[GLLB-SC] trigonal Ga2AlN3 (P3m1, trigonal): mean electron effective mass = 0.25 m_e
[LDA] C15 SrPd2 (Fd-3m), on the lattice of SrRh2: density of states within about 0.2 eV of the Fermi level = 0.480 states/eV per atom
[PBE] orthorhombic CoNiGe2 (Pmc2_1, orthorhombic), biaxial ε_∥ = -0.75%, (100) plane: lattice constant a = 3.456 Å, lattice constant b = 5.905 Å, lattice constant c = 5.273 Å, density = 8.115 g/cm³, mean distance to the nearest neighbour = 2.342 Å, shortest distance from Co to its first shell of neighbours = 2.337 Å
[GLLB-SC] orthorhombic Ta2O5 (Pmmn, orthorhombic): hole mass (harmonic mean over directions) = 2.580 m_e
[PBE] rhombohedral AlGa3O6 (R3, rhombohedral): static dielectric constant = 15
[LDA] MgSiO3 (Pbcn), -4.5% biaxial strain in the (010) plane, other dimensions held (remark: doubtful): energy relative to the unstrained cell = 47.93 meV/atom
[r2SCAN] orthorhombic RuGe2 (Cmce, orthorhombic), biaxial ε_∥ = -2%, (001) plane: volume = 16 Å³/atom
[r2SCAN] tetragonal Fe9Pt2Co (P4/mmm, tetragonal) (remark: doubtful: it includes the strain energy of another functional's geometry): formation energy = -0.2 eV/atom
[SevenNet-0 (machine-learned potential)] Cu (Fm-3m): shear modulus (Hill average) = 37.85 GPa, Young's modulus (Hill average) = 104.3 GPa, elastic constant C11 = 175.8 GPa, elastic constant C12 = 126.6 GPa, elastic constant C44 = 50.50 GPa, Poisson's ratio (Hill average) = 0.378; vs experiment: shear modulus 48.3 GPa (fcc), Young's modulus 120 GPa (fcc), C11 168.4 GPa (cubic, single crystal, 298 K), C12 121.4 GPa (fcc), C44 75.4 GPa (at room temperature, by averaging published measurements, on single crystals), Poisson's ratio 0.343 (annealed)
[LDA] hexagonal CSi5 (P-6m2, hexagonal), biaxial ε_∥ = -0.5%, (0001) plane: density of states within about 0.4 eV of the Fermi level = 0.136 states/eV per atom
[PBEsol] orthorhombic Y3ScO6 (Cmc2_1, orthorhombic): volume = 13 Å³/atom
[PBEsol] cubic perovskite KNiF3, biaxial ε_∥ = +0.75%, (001) plane (remark: not the ground state): largest spin moment on one atom = 1.725 μB; vs experiment: unstrained KNiF3 (cubic, Pm-3m): ordered moment 2.2 μB (for Ni, 4.2 K)
[HSEsol] cubic BiScO3 (Pm-3m, cubic), P = 5 GPa: calculated band gap = 1.8 eV
[LDA] tetragonal Pb2HfTiO6 (P4/mmm, tetragonal): volume = 13 Å³/atom
[PBE] monoclinic MoCrSb4 (P2, monoclinic): density of states within about 0.4 eV of the Fermi level = 0.646 states/eV per atom, largest spin moment on one atom = 2.779 μB
[MACE-MPA-0 (machine-learned potential)] orthorhombic TaGaB4 (Pmmm, orthorhombic) (remark: doubtful: it relaxed to a cell whose proportions differ from the given one's by over 8%; without LO-TO splitting): highest zone-center phonon frequency = 837 cm-1
[PBEsol] Fe3Co3Pt2 (Pmmm), +1.5% uniaxial strain along [100] (remark: doubtful): uniaxial stress, positive in tension = 2.379 GPa
[MACE-MPA-0+D3(BJ) (machine-learned potential)] HfZr2TiO8 (P-4m2): volume = 11 Å³/atom
[SevenNet-0 (machine-learned potential)] orthorhombic TiMoRu2Si2 (Pmc2_1, orthorhombic): bulk modulus = 197 GPa
[PET-OMat-S (machine-learned potential)] orthorhombic SrY2CoO5 (Immm, orthorhombic): volume = 14 Å³/atom
[PBEsol] rhombohedral Zn3Sc2O6 (R3m, rhombohedral): density = 4.757 g/cm³, mean distance to the nearest neighbour = 1.981 Å, lattice constant a = 3.327 Å, lattice constant c = 41.75 Å, mean distance from the Sc site to its first shell of neighbours = 2.087 Å
[PBEsol] trigonal CO2 (P3_221, trigonal), P = 5 GPa: change in volume = -2.453 %
[PBE] tetragonal YScInN3 (I4mm, tetragonal) (remark: doubtful): static dielectric constant = 101
[PBE+D3(BJ)] chalcopyrite AgAlSe2, (110) plane strained biaxially by +3%, remaining dimensions unchanged: lowest optical phonon at the zone centre (negative if imaginary) = 28.60 cm⁻¹
[PET-OMat-S (machine-learned potential)] orthorhombic CuNiAl (Pmmm, orthorhombic): volume = 14 Å³/atom
[optB88-vdW] trigonal TiS2 (P-3m1, trigonal) (remark: without LO-TO splitting): highest zone-center phonon frequency = 358 cm-1
[RPBE] WMoSe3Te, atomically thin sheet (remark: doubtful): electron affinity = 3.9 eV
[CHGNet 0.3.0 (machine-learned potential)] A-La2O3: elastic constant C44 = 35.05 GPa, Poisson's ratio (Hill average) = 0.428, longitudinal speed of sound in a polycrystal = 4.602 km/s, transverse speed of sound in a polycrystal = 1.636 km/s, elastic Debye temperature = 216.5 K; vs experiment: Debye temperature 433 K
[r²SCAN+rVV10] hexagonal KCo2Hg9 (P6/mmm, hexagonal): density of states within about 0.4 eV of the Fermi level = 0.493 states/eV per atom, spin polarisation near the Fermi level = -32.47 %, largest spin moment on one atom = 1.816 μB
[PET-MAD-S 1.6 (machine-learned potential)] rhombohedral Al4Cl7 (R-3m, rhombohedral), P = 4 GPa: volume = 23 Å³/atom
[PBE] hexagonal LuIn2GaO6 (P-6m2, hexagonal), at the lattice parameters of ScIn2GaO6: calculated band gap = 1.7 eV
[PBEsol] orthorhombic FePI (Pmn2_1, orthorhombic), +1% uniaxial strain parallel to [010]: lattice constant a = 3.529 Å, lattice constant c = 5.854 Å, density = 6.663 g/cm³, mean distance to the nearest neighbour = 2.355 Å, mean transverse strain = -0.237 %